Computed values

When LaNbO4 (C2/c) is measured, a = 5.558, b = 11.529, c = 5.201 Å (monoclinic fergusonite, 300 K, I2/a setting, powder XRD, on the paper's own axes). r2SCAN gives fergusonite lanthanum niobate a cell length a of 7.400 angstrom, a lattice constant b of 11.56 angstrom, a unit cell dimension c of 5.240 angstrom and a β (conventional cell) of 131.5 degrees.
r2SCAN gives Ga4 Pd4 Y3 in C2/m a cell length a of 8.185 angstrom, a lattice constant b of 14.18 angstrom and a unit cell dimension c of 4.164 angstrom.
PBEsol predicts that Si(As) (site 4 of 4) in Al1 As4 In6 P3 in Cm (1/12 substitution) has a cell length a of 6.672 angstrom, a lattice constant b of 3.861 angstrom, a unit cell dimension c of 22.83 angstrom, a doped-site bond distance d_avg, averaged over the 6 nearest neighbours of 2.797 angstrom and a ΔV_atom/V_atom of -0.191 %.
r2SCAN gives Pt substituting for Au in Ca4AuGa3 in Pmm2 (1 in 4) a cell length a of 4.168 angstrom, a lattice constant b of 4.383 angstrom, a unit cell dimension c of 11.27 angstrom, a doped-site bond distance d_avg, averaged over the 2 nearest neighbours of 2.507 angstrom and a ΔV_atom/V_atom of -0.356 %.
r2SCAN predicts that sodium hexafluoroiridate(IV) in P-31m has a cell length a of 5.442 angstrom and a unit cell dimension c of 4.631 angstrom.
r2SCAN predicts that Al1 As2 Ga1 in P-3m1 has a cell length a of 3.774 angstrom, a unit cell dimension c of 6.058 angstrom, a theoretical density of 5.480 g/cm3, a mean distance to the closest neighbouring atom of 2.641 angstrom and a minimum atomic pair distance r_min of 2.628 angstrom.
HSE06 predicts that Cl6 Cs2 Li1 Rh1 in P-3m1 has a cell length a of 7.314 angstrom and a unit cell dimension c of 6.134 angstrom.
r2SCAN predicts that W(Ti) in C4 Nb2 Ta1 Ti1 in P4/mmm (dopant: W, 12.5%) has a cell length a of 4.440 angstrom, a unit cell dimension c of 4.448 angstrom, a doped-site bond distance d_avg, averaged over the 6 nearest neighbours of 2.228 angstrom and a ΔV_atom/V_atom of 0.048 %.
r2SCAN gives CaAu3Zn3 in P63/m a cell length a of 8.437 angstrom, a unit cell dimension c of 4.148 angstrom, a theoretical density of 10.74 g/cm3, a mean distance to the closest neighbouring atom of 2.655 angstrom and a minimum atomic pair distance r_min of 2.614 angstrom.
r2SCAN predicts that Al1 Ga6 N3 P4 in R3m has a cell length a of 3.580 angstrom and a unit cell dimension c of 61.53 angstrom.
r2SCAN gives NbPd5Si in Cmmm a cell length a of 5.573 angstrom, a lattice constant b of 5.579 angstrom, a unit cell dimension c of 6.880 angstrom, a theoretical density of 10.14 g/cm3, a mean distance to the closest neighbouring atom of 2.545 angstrom and an average distance from Nb to its 12 nearest neighbors of 2.795 angstrom.
r2SCAN gives Cl(Br) (site 2 of 2) in Bi1 Br6 In1 Tl2 in R3 (1/18 substitution) a cell length a of 8.101 angstrom, a unit cell dimension c of 20.55 angstrom, a doped-site bond distance d_avg, averaged over the 4 nearest neighbours of 3.086 angstrom and a ΔV_atom/V_atom of -0.810 %.